DFT results

r2SCAN predicts that the (0001) face of WCuAl (P3112, #151) (thickness t = 10.6 Å) has an E_surf of 1.78 J m⁻².
PBEsol predicts that the (010) surface of TaFeGe (Pnma) (5.7 Å film) has an E_surf of 2.59 J m⁻².
HISS predicts that the (11-20) face of SrRuGe3 (P63/mmc, #194) (thickness t = 9.2 Å) has a computed energy band gap of 0.00 eV.
PBEsol gives Sn substituting for Bi in a sheet of BiSb3S3Te3 (1 in 4) a lattice parameter a of 4.074 angstrom, a b lattice parameter of 7.056 angstrom, a separation of the outermost nuclei along the surface normal of 7.476 angstrom, an average bond length at the dopant site (6 nearest neighbors) of 2.894 angstrom and a relative change in area per atom of -0.587 %.
rVV10 gives NiSe (P-3m1, #164) a mean atomic volume of 19.4 Å^3/atom. Experiment gives NiSe (P63/mmc) a volume of 15.55 Å³/atom (diffraction).
r2SCAN predicts that Mo at the Sn position (Mo_Sn) in paolovite (Pd2Sn) (on 1 of 8 sublattice sites) has an electronic DOS in a window of about ±0.4 eV centered on the Fermi energy of 0.505 states/eV per atom.
SCAN+rVV10 predicts that the (11-20) face of Ba2MgAu (R3m, #160) (thickness t = 9.5 Å) has a work function φ of 2.77 eV.
PBEsol gives Ge at the Ru position (Ge_Ru) in Ru2Al3 (I4/mmm, #139) (on 1 of 10 sublattice sites) an electronic DOS in a window of about ±0.4 eV centered on the Fermi energy of 0.317 states/eV per atom.
GAM predicts that Rh at the Zn position (Rh_Zn) in chalcopyrite-type ZnSiP2 (on 1 of 8 sublattice sites) (remark: doubtful) has a computed widest gap in the density of states around E_F of 0.794 eV. As measured, undoped ZnSiP2 (chalcopyrite, I-42d) has a band gap of 2.07 eV (pseudodirect).
PBEsol gives Al3GaSe4TeS (Pm, #6) an enthalpy of formation of -0.70 eV atom⁻¹.
mBEEF predicts that the (110) face of Al2SiTe (I-42d, #122) (thickness t = 6.3 Å) has an E_vac − E_VBM of 5.41 eV.
PBEsol predicts that the (001) face of NiCu6 (C2/m, #12) (thickness t = 15.0 Å) has an electronic DOS in a window of about ±0.2 eV centered on the Fermi energy of 0.421 states/eV per atom.